BiGaO4 (space group Cmmm, orthorhombic)
functional: hybrid DFT (HSE06)
calculated minimum direct energy gap: 1.09 eV
calculated Eg^SOC: 1.14 eV
volumetric mass density: 8.156 g cm⁻³
signed distance to the hull of all other phases (positive above): 124 meV atom⁻¹

Sc2IrO6 (space group P321, trigonal)
functional: DFT (r2SCAN)
calculated minimum direct energy gap: 0.94 eV

Zr3Pd4Sb4 (space group I-42m)
functional: r2SCANh
calculated minimum direct energy gap: 1.50 eV
volumetric mass density: 7.88 g cm⁻³
signed distance to the hull of all other phases (positive above): -98 meV atom⁻¹

CsLuCdTe3 (space group Cmcm, orthorhombic)
functional: hybrid DFT (HSE06)
calculated minimum direct energy gap: 2.31 eV
volumetric mass density: 5.86 g cm⁻³
signed distance to the hull of all other phases (positive above): -8 meV atom⁻¹
expt.: density = 6.106 g/cm³ (orthorhombic, X-ray density)

Ag2SnTeSe2 (space group Cc, monoclinic)
functional: hybrid DFT (HSE06)
calculated minimum direct energy gap: 0.70 eV
calculated Eg^SOC: 0.59 eV

RaF2 (space group Fm-3m)
functional: hybrid DFT (HSE06)
calculated minimum direct energy gap: 8.16 eV
calculated Eg^SOC: 7.62 eV

Cu2CdSiTe2S2 (space group C2, monoclinic)
functional: HSE06+D3
calculated minimum direct energy gap: 1.82 eV
calculated Eg^SOC: 1.75 eV
volumetric mass density: 5.45 g cm⁻³
signed distance to the hull of all other phases (positive above): 40 meV atom⁻¹

CsCu2Br3 (space group Cmcm, orthorhombic)
functional: hybrid DFT (HSE06)
calculated minimum direct energy gap: 3.09 eV
calculated Eg^SOC: 3.06 eV
expt.: optical gap = 3.89 eV (powder, photoluminescence excitation peak at room temperature)